Calculated properties

When a (11$\bar{2}$0) slab of Hg$_{2}$Mg$_{3}$S$_{4}$Se in R3m, #160 (t$_{film}$ = 4.1 Å) is calculated with RPBE, the computed band gap E$_{g}$ is 2.37 eV.
When a (110) slab of O$_{4}$RhTa in I4$_{1}$md, #109 (t$_{film}$ = 9.5 Å) is calculated with HSE06@PBE, the computed band gap E$_{g}$ is 2.18 eV.
We ran DFT-LDA on BiCl$_{4}$Tl in Cmmm, #65 and found that its computed band gap E$_{g}$ is 1.40 eV.
When a thin film exposing the (100) face of HfO$_{2}$ (thickness of about 8 Å, with substitution of the outermost O by S) is calculated with HSE06@PBE, the computed band gap E$_{g}$ is 2.66 eV.
When BiCa$_{12}$O$_{3}$P$_{2}$Sb$_{3}$ in Fmm2, #42 is calculated with DFT (PBEsol), the computed band gap E$_{g}$ is 0.95 eV.
We ran r2SCAN meta-GGA on a (11$\bar{2}$0) slab of Mg$_{2}$SSe in R3m, #160 (t$_{film}$ = 18.2 Å) and found that its computed band gap E$_{g}$ is 3.61 eV.
When the (11-20) surface of CsRb3IrCuC4 in P3m1 (10.9 Å film) is calculated with HSE06 hybrid DFT, the computed band gap E$_{g}$ is 0.99 eV.
We ran DFT (PBEsol) on Mg2SnZrO6 in I4/m and found that its computed band gap E$_{g}$ is 2.20 eV.
We ran DFT (PBE) on YCo3Ni2 in Cmmm and found that its computed band gap E$_{g}$ is 0.00 eV.
When ε-FeSi is calculated with SCAN, the computed band gap E$_{g}$ is 0.43 eV. Measurements on it find a band gap of 0.05 eV (B20, at low temperature, approximate).
We ran DFT (PBEsol) on the (10-10) surface of hcp Sr in P63/mmc (14.5 Å film) and found that its computed band gap E$_{g}$ is 0.00 eV. In the lab, bulk Sr (Fm-3m) shows a band gap of 0 eV (a metal, no gap).
When ilmenite LiNbO$_{3}$ is calculated with B3LYP+D3(BJ)-ATM, the computed band gap E$_{g}$ is 5.83 eV. Experimentally, LiNbO3 (ferroelectric, R3c) has an optical gap of 3.78 eV (direct, optical absorption).
When rosiaite-type O$_{6}$PbSb$_{2}$ is calculated with r2SCAN+rVV10, the computed band gap E$_{g}$ is 2.47 eV. In the lab, O6PbSb2 (P-31m) shows a band gap of 3.54 eV (powder, UV-vis diffuse reflectance).
When a two-dimensional structure of HfS$_{6}$Sn$_{3}$Te$_{2}$ is calculated with DFT (PBEsol), the computed band gap E$_{g}$ is 0.00 eV.
We ran HSE06@PBE on BaF$_{4}$Sr in R$\bar{3}$m, #166 and found that its computed band gap E$_{g}$ is 8.55 eV.
We ran HSEsol on a (0001) slab of beta-N$_{4}$Si$_{3}$ (t$_{film}$ = 7.3 Å) and found that its computed band gap E$_{g}$ is 3.22 eV. When bulk N4Si3 (amorphous) is measured, the band gap is 5.0 eV (approximate value).